Simulation summary

| compound | symmetry | case | method | theoretical smallest direct gap [eV] | observed |
|---|---|---|---|---|---|
| rock-salt magnesium sulphide | - | - | GW (G0W0 from PBE) | 5.060 | - |
| Ge$_{2}$Sc$_{2}$Te$_{5}$ | P$\bar{3}$m1 | - | DFT (PBEsol) | 0.834 | - |
| ScZn$_{2}$Se$_{3}$F | P$\bar{6}$m2 | under 8 GPa | HSE06 hybrid DFT | 2.297 | - |
| MgGeO$_{2}$ | Cmc2$_{1}$ | - | SCAN | 2.819 | - |
| antimony(III) iodide | - | nanosheet, isotropic in-plane strain of +1.6% | GLLB-SC | 3.643 | - |
| TiSO5 | Pnma | +2% uniaxial strain along [010], other dimensions held | BLYP | 2.182 | - |
| SrPbHfTiO$_{6}$ | Pm | under 6 GPa | HSE06 hybrid DFT | 4.181 | - |
| ScLuAl$_{2}$O$_{6}$ | I$\bar{4}$2m | - | AM05 | 3.078 | - |
| KSbO2 | C2/c | - | HSE06@PBE | 2.869 | - |
| WMoO$_{6}$ | P4mm | - | HSE06@PBE | 1.820 | - |
| Al4PAs2Sb | Pmm2 | -0.5% uniaxial strain along [001] | HSE06@PBE | 1.618 | - |
| Na$_{2}$CuP | Cmcm | - | HSE06 hybrid DFT | 1.466 | - |
| arsenic(III) telluride | - | nanosheet, uniaxially strained by +1.5% along a shortest lattice vector, transverse dimensions unchanged | PBEsol+D3(BJ) | 0.799 | - |
| thortveitite-type In2Ge2O7 | C2/m | +3.6% biaxial strain in the (010) plane, other dimensions held | HSE06@PBE | 2.833 | unstrained In2Ge2O7 (C2/m): band gap = 4.43 eV |
| Sn3GeSSe7 | - | sheet, -1% biaxial strain in its plane | HSE06+D3(BJ) | 1.199 | - |
| PbGeSSe | Pm | - | PBE0 | 1.852 | - |
| NaLiO$_{8}$Cl$_{2}$ | Amm2 | - | DFT (PBE) | 5.669 | - |
| Ga$_{3}$AlN$_{4}$ | Pm | +2.4% axial strain in the [010] direction | vdW-DF-C09 | 2.350 | Ga3AlN4 (alloy, P63mc): band gap = 3.95 eV (film, 106 nm, 300 K, spectroscopic ellipsometry) |
| Mg$_{3}$HgS$_{4}$ | P3m1 | - | DFT (PBE) | 1.393 | - |
| Ga$_{4}$Cl$_{7}$ | R$\bar{3}$m | under 4 GPa | PBE0 | 4.844 | - |
| 6H-ZnS | P63mc | -1.5% biaxial strain in the (0001) plane | HSE06@PBE | 3.235 | unstrained ZnS (6H, P63mc): band gap = 3.84 eV |
| Zn6S3SeTe2 | P3m1 | - | DFT-LDA | 0.225 | - |
| HfSSe | P3m1 | -3% isotropic strain within the (0001) plane | rev-vdW-DF2 | 1.280 | - |
| SiGe | Cm | - | r2SCAN+rVV10 | 0.690 | - |
| ScB$_{2}$N$_{3}$ | Cmcm | - | TPSS | 2.100 | - |
| alpha-tungstic oxide | P4/nmm | -3% equibiaxial strain in (001), other strain components zero | HSE06@PBE | 2.248 | unstrained WO3 (P21/c): smallest direct gap = 3.5 eV (direct optical gap, photoelectrochemical) |
| K$_{2}$CdZnSb$_{2}$ | P$\bar{6}$m2 | - | r2SCAN0 | 1.629 | - |
| GaAl$_{3}$O$_{6}$ | R3 | - | BLYP | 4.478 | GaAl3O6 (alloy, R-3c): band gap = 7.88 eV (film, XPS energy-loss onset) |
| SiO2 | P6222 | -0.5% uniaxial strain along [0001] | GLLB-SC | 9.777 | unstrained SiO2 (P42/mnm): optical gap = 8.75 eV (single crystal, 290 K, optical absorption threshold) |
| KBiTi2O6 | Fm-3m | at 8 GPa | r2SCAN meta-GGA | 2.344 | K0.5Bi0.5TiO3 (alloy, P4mm) at ambient pressure: optical gap = 3.01 eV (ceramic, direct, UV-visible) |
| tin monocarbide | P6$_{3}$mc | - | HSE06@PBE | 1.659 | - |
| InGa$_{2}$AlP$_{4}$ | P$\bar{4}$m2 | +3% axial strain in the [001] direction | HSE06@PBE | 2.181 | - |